DFT results

r2SCAN+rVV10 gives a P substitutional on O in WTlOBr4 [P-1] (1 in every 4 substituted) a near-Fermi-level density of states (DOS, window half-width ≈ 0.4 eV) of 0.437 states/eV per atom. hybrid DFT (HSE06) gives an Al substitutional on Zn in K2NaZnF6 [I4/m] (1 in every 4 substituted) (remark: doubtful: the cell isn't fully relaxed) a near-Fermi-level density of states (DOS, window half-width ≈ 0.4 eV) of 0.355 states/eV per atom. mBEEF predicts that a 2D form of Hf4ZrS5Se5 [Cm] (1-layer-thick film) (remark: doubtful) has an ionization potential of 6.34 eV. DFT (r2SCAN) predicts that a Fe substitutional on Pt in HfIrPtNi [Pmmm] (1 in every 8 substituted) has a cell parameter a of 3.824 Å, a b-axis lattice constant of 3.864 Å, a lattice constant c of 3.987 Å, an average distance from the dopant site to its 12 nearest neighbors of 2.729 Å and a ΔV_atom/V_atom of -0.507 %. hybrid DFT (HSE06) gives the (10-10) facet of alumina (Al2O3) [P6_3/mmc] (10.5 Å thin film) a calculated minimum direct energy gap of 4.176 eV. In the lab, bulk Al2O3 (α (corundum), R-3c) shows a band gap of 9.0 eV (approximate value). PET-OMAD-S (machine-learned potential) predicts that Sr3PbTe4 [P4/mmm] has a C44 of 11.62 GPa, a polycrystalline Poisson's ratio ν (Hill average) of 0.254, a polycrystalline longitudinal elastic wave velocity vl of 3.248 km s⁻¹, a S-wave velocity of the polycrystalline material of 1.865 km s⁻¹ and a Debye temperature from elastic constants of 187.7 K. SOGGA11 predicts that a neutral O-site vacancy (site 2 of 3) in NiTl2PbO6 [C2] (vs. pure elements, 30 atoms/cell) (remark: doubtful: it includes the strain energy of another functional's geometry) has an E_f of 1.39 eV. DFT (r2SCAN) predicts that yttrium disilicate (Y2Si2O7) [P4_32_12] has a volume per atom of 12.2 Å3/atom. In the lab, Y2Si2O7 (C2/m) shows a volume of 12.91 Å³/atom (100 K, diffraction). hybrid DFT (HSE06) gives a Zr substitutional on Y in La2Y2Lu2O9 [P-3m1] (1 in every 6 substituted) a calculated largest Eg near the Fermi energy of 3.703 eV, a calculated energy gap between occupied and unoccupied states of 1.181 eV, a total spin moment per cell of 1 μ_B and a maximum atom-resolved spin moment of 0.051 μ_B. DFT (r2SCAN) predicts that PtAuMg2 [R-3m] has a near-Fermi-level density of states (DOS, window half-width ≈ 0.4 eV) of 0.365 states/eV per atom. hybrid DFT (HSE06) predicts that perovskite CaNbO3 (100) (11.3 Å thin film) (remark: doubtful: it includes the strain energy of another functional's geometry) has a surface energy σ of 1.28 J/m². DFT (r2SCAN) gives a 2D form of Te2As2S an E_vac − E_CBM of 5.11 eV.